Al2AsSb (P3m1) was studied in GGA-PBEsol, where its bulk modulus B equals 61 GPa.

Within LDA, Ta$_2$N$_2$PI (Pc, No. 7) is found to have an electronic density of states near the Fermi level (within about 0.4 eV) of 0.372 states/eV per atom.

Within PET-OMat-S+D3(BJ) (machine-learned potential), Ga$_8$Se$_5$S$_3$ (P3m1, No. 156) is found to have a formation energy of -0.6 eV/atom.

When BeO (wurtzite, P63mc) is measured, the band gap is 10.6 eV. Within PBE0, BeO (P4$_2$/mnm, No. 136) is found to have a calculated band gap of 9.7 eV.

Within GGA-PBE, Re2S3Te (P3m1) (remark: doubtful: it includes the strain energy of another functional's geometry) is found to have a formation energy of -0.1 eV/atom.

Hf$_3$Si$_3$N$_8$ (P-6, No. 174) was studied in GGA-PBEsol, where its calculated minimum direct energy gap equals 2.154 eV.

Within GGA-PBEsol, LaYAl$_2$O$_6$ (P4/mmm, No. 123) (remark: doubtful) is found to have a hole eff. mass (directional harmonic avg.) of 0.832 m_e.

WAl$_4$ (Cm, No. 8) (-0.5% uniaxial strain along [001]) was studied in GGA-PBEsol, where its volume equals 16 A^3/atom.

PtCu (Pm-3m, No. 221) (at 12 GPa) was studied in PW91, where its volume equals 13 A^3/atom.

Within MACE-MPA-0 (machine-learned potential), BaZrNi$_8$Sn$_2$ (Cmmm, No. 65) (-1.5% uniaxial strain along [100]) is found to have a volume of 16 A^3/atom.

NaHgHBr$_2$ (Pmmm, No. 47) (at 5 GPa) was studied in GGA-PBE, where its Hill shear modulus equals 10.22 GPa and its Young's modulus (Voigt–Reuss–Hill average) equals 28.74 GPa.

Sn4Se5S3 (Cm) (+4.5% uniaxial strain along [001], other dimensions held) was studied in PBE+D3(BJ), where its mean nearest-neighbour distance equals 2.654 Å, its minimum distance from S to its nearest neighbors equals 2.605 Å and its d$_{max}$ from S to its first coordination shell equals 2.623 Å.

IrCu (P-6m2) (on the lattice of CoCu) was studied in GGA-PBE, where its electronic density of states near the Fermi level (within about 0.2 eV) equals 0.857 states/eV per atom and its average Fermi velocity equals 4.210 10⁵ m/s.

Mg3ZnO4 (R-3m) was studied in LDA, where its volume equals 9 A^3/atom.

Mg$_2$Cd$_4$Se$_3$Te$_3$ (P3m1, No. 156) was studied in LDA, where its formation energy equals -0.6 eV/atom.

Within GGA-PBEsol, CeOTe (F-43m, No. 216) is found to have a formation energy of -1.2 eV/atom.